compound	symmetry	system	method	remark	result	lab value
GeCSi6	R3, #146	-	GFN1-xTB (tight binding)	-	computed E_gap 0.0 eV	-
Cu2NiSn	Pmmn, #59	-	SevenNet-0 (machine-learned potential)	-	E_f -0.1 eV/atom	Cu2NiSn (alloy, Fm-3m): formation enthalpy = -56.39 kJ/mol (298 K, tin solution drop calorimetry)
Al3NPSb	P3m1, #156	-	PET-MAD-S 1.6 (machine-learned potential)	-	lowest zone-center optical phonon frequency (negative if imaginary) 67.76 cm^-1	-
Ta3W2C3Si2	R3m, #160	-	PET-OMAD-S (machine-learned potential)	without LO-TO splitting	maximum zone-center phonon frequency (no LO-TO splitting) 688 cm^-1	-
ilmenite CdSnO3	R-3	-	MACE-MPA-0+D3(BJ) (machine-learned potential)	-	volume per atom 13 Å³/atom	-
Ag6GeCrS8	Pm, #6	+2% biaxial strain in the (010) plane	LDA	doubtful: the gap is so narrow that the bands may be crossed or inverted	computed E_gap 0.1 eV	-
BaAl2SnO6	P4/mmm, #123	-	MACE-MPA-0 (machine-learned potential)	-	volume per atom 11 Å³/atom	-
VNiCu	Imm2	-3% uniaxial strain along [001]	vdW-DF-cx	doubtful: it includes the strain energy of another functional's geometry	strain energy per atom 10.50 meV/atom	-
BiSbTe3	R3m	+0.75% uniaxial strain along [1-100]	PET-OMAD-S+D3(BJ) (machine-learned potential)	-	volume per atom 31 Å³/atom	-
Bi4AsO4I	C2/m	+0.75% uniaxial strain along [001]	r2SCANh	-	computed minimum direct energy gap 1.068 eV	-
ordered Si0.5Ge0.2Sn0.3	Cm, #8	-	PBEsol	doubtful: the k-mesh, or the interpolation on it, may be too coarse	average DOS within approximately ±0.2 eV of the Fermi level 0.074 states/eV per atom	-
tantalum pentoxide	Pmmn, #59	-1% biaxial strain in the (001) plane	PBE	-	volume per atom 14 Å³/atom	unstrained Ta2O5 (Pmmm): volume = 12.73 Å³/atom (diffraction)
Ag3SnP7	P2_1/m, #11	+2% biaxial strain in the (001) plane	HSE06@PBE	doubtful: the k-points may have missed a band edge, or a crossing of bands	computed E_gap 1.3 eV	-
GaAlO3	Pm-3m, #221	-	MACE-MPA-0 (machine-learned potential)	-	shear modulus (VRH average) 72.25 GPa; E_VRH 187.0 GPa; elastic constant C11 265.4 GPa; elastic constant C12 94.10 GPa; elastic constant C44 64.48 GPa; isotropic Poisson ratio (VRH) 0.294	-
silica	Ima2, #46	-	PBEsol	-	electron effective mass m* 0.60 m_0	SiO2 (amorphous): electron mass = 0.5 m_e (film, tunnelling effective mass, thermally grown thin oxide, Fowler-Nordheim tunnelling)
SnSi5Ge6	C2, #5	+1% biaxial strain in the (010) plane	PBEsol	-	strain energy per atom 1.856 meV/atom; ⟨σ∥⟩ (tension positive) 1.317 GPa	-